DFT results

Formula	Symmetry	Case	Theory	Remark	Result	experiment
β-elemental tin	-	ε_biax = -2% in the (001) plane	GFN1-xTB (tight binding)	-	E(ε) − E(0) 15.21 meV per atom; average in-plane normal stress (+ tensile, − compressive) -5.901 GPa	-
orthorhombic nickel monogermanide	-	-	GGA-PBEsol	-	V/N 13.1 Å³ per atom	volume = 13.40 Å³/atom (diffraction)
WSeTe	#187	-	PBE+D3(BJ)	-	hole conductivity effective mass (directional harmonic mean) 0.580 m_e	-
Pb2HfTiO6	#160	-	GGA-PBEsol	-	relative permittivity εr (electronic contribution, averaged over directions) 6.901	-
Y2Mn2O7	#227	ferromagnetic (001) sheets with alternating magnetization	PBEsol+U	doubtful: it includes the strain energy of another functional's geometry	ΔE vs. FM start -174.6 meV per Mn atom	-
Sb2Te3	-	sheet	GGA-PBEsol	doubtful	calculated direct gap Eg,dir 0.965 eV	-
LaNiHgSi	Cmmm	on the lattice of LaNiZnSi	PW91	-	average DOS within approximately ±0.2 eV of the Fermi level 0.645 states/eV per atom	-
BePbAs2	#160	-1.2% strain applied along the [11-20] axis	GGA-PBE	-	V/N 24.0 Å³ per atom	-
Rb2MnFeF6	#123	-	r²SCAN	-	maximum spin magnetic moment on a single atom 4.590 μB	-
Mg2AgCd	Fm-3m	at 2 GPa	GGA-PBEsol	without LO-TO splitting	ω_max(Γ) 238 cm-1	-
antifluorite dilithium telluride	-	+2.25% strain applied along the [001] axis	PBEsol+D3(BJ)	-	calculated direct gap Eg,dir 3.313 eV	-
W2C	P-31m	-2.25% biaxial strain in the (0001) plane, other dimensions held	r²SCAN	-	mean nearest-neighbour distance 2.070 Å; shortest W–neighbor distance in the first coordination shell 2.065 Å; d_max from W to its first coordination shell 2.089 Å	-
cubic BaZrO3	Pm-3m	-	GGA-PBEsol	-	crystallographic density Dx 6.277 g/cm^3; mean nearest-neighbour distance 2.264 Å; unit-cell parameter a 4.182 Å; mean distance d_avg of the 6 nearest atoms from the Zr site 2.091 Å	density = 6.26 g/cm³ (pycnometry), a = 4.185 Å (cubic)
O3-sodium cobalt oxide	-	+0.8% strain applied along the [1-100] axis	vdW-DF2	-	V/N 10.2 Å³ per atom	-
Y3Sc2Ga3N8	#8	-	GGA-PBEsol	-	effective mass of electrons 0.61 m_e	-
Ga5AlSb6	#156	ε_biax = -0.75% in the (11-20) plane	r²SCAN	-	V/N 28.6 Å³ per atom	-
AlSn	#194	-	r²SCAN	-	calculated bandgap energy 0.00 eV	-
GaAlN2	P3m1	-2% uniaxial strain along [1-100]	PBEsol+D3	-	calculated bandgap energy 2.57 eV	-
Pd2AuAgZn2	P-6m2	-	GGA-PBEsol	-	average DOS within approximately ±0.2 eV of the Fermi level 0.278 states/eV per atom	-
RbHgCl3	#221	-	GGA-PBE	-	heat of formation -1.15 eV per atom	-
CuCo	#164	-	PET-OMat-S (machine-learned potential)	-	heat of formation 0.06 eV per atom	-
Cs2AgAlH6	#225	-	revPBE	-	heat of formation 0.03 eV per atom	-
BAs	P-6m2	-	LDA	-	G_VRH 41.09 GPa; aggregate Young's modulus Y (VRH) 101.6 GPa; C11 364.0 GPa; C12 112.6 GPa; C13 0.76 GPa	BAs (cubic, F-43m): Young's modulus = 388 GPa (single crystal); BAs (zinc blende, F-43m): shear modulus = 128 GPa (single crystal, from measured elastic constants)
ilmenite-type cobalt titanium trioxide	-	-	GGA-PBE	-	unit-cell parameter a 5.063 Å; cell parameter along the c axis 14.00 Å; crystallographic density Dx 4.963 g/cm^3; mean nearest-neighbour distance 1.917 Å; shortest Ti–neighbor distance in the first coordination shell 1.885 Å; d_max from Ti to its first coordination shell 2.112 Å	a = 5.06, c = 13.892 Å (single crystal, 100 K, single-crystal X-ray diffraction), density = 5 g/cm³
orthorhombic magnesium silicon nitride	-	-2% strain applied along the [100] axis	HSE06@PBE	-	calculated bandgap energy 5.46 eV	unstrained MgSiN2 (wurtzite-type superstructure, orthorhombic, Pna21): band gap = 5.6 eV (powder, X-ray absorption and emission spectroscopy)
TaNbO5	P2/m	-	GGA-PBEsol	-	shortest Ta–neighbor distance in the first coordination shell 1.816 Å; d_max from Ta to its first coordination shell 2.053 Å	-
Sn3Ge3N8	P-6	-	LDA	doubtful	hole conductivity effective mass (directional harmonic mean) 2.248 m_e	-
α-pentatantalum trisilicide	-	ε_biax = +1.6% in the (001) plane	GGA-PBEsol	-	V/N 15.9 Å³ per atom	unstrained Ta5Si3 (I4/mcm): volume = 15.76 Å³/atom (diffraction)
BaAl2ZrO6	#155	-	GGA-PBE	-	effective mass of electrons 1.05 m_e	-
CoMnV2O7	#5	+3% strain applied along the [010] axis	MACE-MPA-0 (machine-learned potential)	-	E(ε) − E(0) 2.707 meV per atom; axial stress under uniaxial loading (tensile positive) 2.286 GPa	-
hexagonal La2O3	P-3m1	-	GGA-PBE	-	static dielectric constant 30.5	static permittivity = 30 (approximate value)
GaS (gallium monosulfide)	-	2D slab	GGA-PBE	-	calculated bandgap energy 2.23 eV	-